DFT results

| compound | space group | system | lab value | functional | result |
|---|---|---|---|---|---|
| CsNa₂Sb | Pmmn, no. 59 | - | - | r2SCAN+rVV10 | enthalpy of formation -0.56 eV atom⁻¹ |
| CsLiWBr₆ | Pmmm, no. 47 | - | - | r2SCAN+rVV10 | mean atomic volume 33.3 A^3/atom |
| Na₄P₂S₇ | Cm, no. 8 | - | - | r2SCAN+rVV10 | mean atomic volume 22.0 A^3/atom |
| LiMo₂O₄ | P2₁/c, no. 14 | - | - | r2SCAN | magnetization M 0.00 μB/atom |
| Cs₂Hg₃I₈·H₂O | Cm, no. 8 | - | volume = 36.67 Å³/atom (296 K, diffraction) | r2SCAN+rVV10 | mean atomic volume 36.5 A^3/atom |
| CoI₆ | I4̄, no. 82 | - | - | r2SCAN+U | enthalpy of formation -0.10 eV atom⁻¹ |
| EuMg | Pm3̄m, no. 221 | - | - | r2SCAN | enthalpy of formation -0.10 eV atom⁻¹ |
| BaUO₃ | Imma, no. 74 | - | - | r2SCAN | maximum local magnetic moment 1.65 μB; saturation magnetic polarisation Js 0.27 T; min(E_non-FM) − EFM 2 meV per magnetic atom |
| Pb₂CrO₅ | C2/m, no. 12 | - | - | r2SCAN | incompressibility 41 GPa |
| LiRuO₂ | Fd3̄m, no. 227 | no spin | - | r2SCAN | enthalpy of formation -1.36 eV atom⁻¹ |
| Sc₄NiSb₄ | P1̄, no. 2 | - | - | r2SCAN | enthalpy of formation -1.03 eV atom⁻¹ |
| BaLaMgTaO₆ | P2₁/m, no. 11 | - | - | HSE06 | calculated band-gap energy 5.62 eV |
| ZrVAs | I4/mmm, no. 139 | - | - | r2SCAN | enthalpy of formation -0.97 eV atom⁻¹ |
| ZrNb₃ | Pm3̄n, no. 223 | - | - | r2SCAN | magnetization M 0.00 μB/atom |
| Gd₂ReC₂ | Pnma, no. 62 | - | - | r2SCAN | enthalpy of formation -0.47 eV atom⁻¹ |
| LiCaSn | P6̄m2, no. 187 | - | - | r2SCAN | magnetization M 0.00 μB/atom |
| Na₂Mn₉O₁₈ | Pbam, no. 55 | element: Na | - | r2SCAN+U | average binding energy of the Na atoms 3.90 eV atom⁻¹; average potential vs. Na metal for complete Na removal 3.90 V; volume change upon sodium uptake relative to the sodium-free structure 12.3 %; ΔE vs. competing phases (all Na extracted) 104 meV per atom |
| CrH(NH2)2 | C2/c | - | - | r2SCAN+rVV10 | mean atomic volume 8.0 A^3/atom |
| KAlS₂ | I4̄2d, no. 122 | - | - | r2SCANh | calculated band-gap energy 5.02 eV |
| KHg2In2 | I4/mmm | - | - | r2SCAN | enthalpy of formation -0.21 eV atom⁻¹ |
| NaBC₅ | Pm, no. 6 | - | - | r2SCAN | calculated band-gap energy 0.35 eV |
| Li₄YAl₈ | I4/mmm, no. 139 | - | - | PBE | mean atomic volume 16.7 A^3/atom |
| YbCuGe | P6₃/mmc, no. 194 | - | - | r2SCAN | enthalpy of formation -0.61 eV atom⁻¹ |
| NaAlS₂ | R3̄m, no. 166 | - | - | PBEsol, at 300 K with vibrations | PBEsol volume at 300 K including vibrational effects 18.07 A^3/atom |